We ran r²SCAN on CePtZn (space group Pnma, #62) and found that its calculated band gap Eg is 0.00 eV.
We ran r²SCAN on TaPt3 (space group P21/m, #11) and found that its calculated band gap Eg is 0.00 eV.
We ran G0W0 with spin-orbit coupling on α-SrTa2O6 and found that its calculated band gap Eg is 5.32 eV. Experimentally, it has a band gap of 4.4 eV (orthorhombic).
When delafossite CuGaO2 (space group R-3m, #166) is calculated with HSE06, the calculated band gap Eg is 2.42 eV. In experiments on CuGaO2 (R-3m), the band gap is 2.55 eV (powder, optical absorption).
We ran r2SCAN+U+rVV10 on K2MnCl2F4 (space group I4/mmm, #139) and found that its calculated band gap Eg is 2.39 eV.
We ran r²SCAN on Ti3Mn2Hg (space group P4/mmm, #123) and found that its calculated band gap Eg is 0.00 eV.
When MgCdSi2P4 (space group I-4, #82) is calculated with G0W0 with spin-orbit coupling, the calculated band gap Eg is 2.31 eV.
When RbP3O8 (space group P-3, #147) is calculated with HSE06, the calculated band gap Eg is 7.24 eV.
When Sn2GeSi (space group I-42d, #122) is calculated with HSEsol, the calculated band gap Eg is 0.76 eV.
We ran HSE06 on Be7Al8ReSi8N24 (space group P1, #1) and found that its calculated band gap Eg is 1.78 eV.
When Zn2AlO2N (space group Cmc21, #36) is calculated with DD-RSH-CAM with spin-orbit coupling, the calculated band gap Eg is 4.17 eV.
We ran an optimally tuned hybrid on K3AlO3 (space group C2/m, #12) and found that its calculated band gap Eg is 6.31 eV.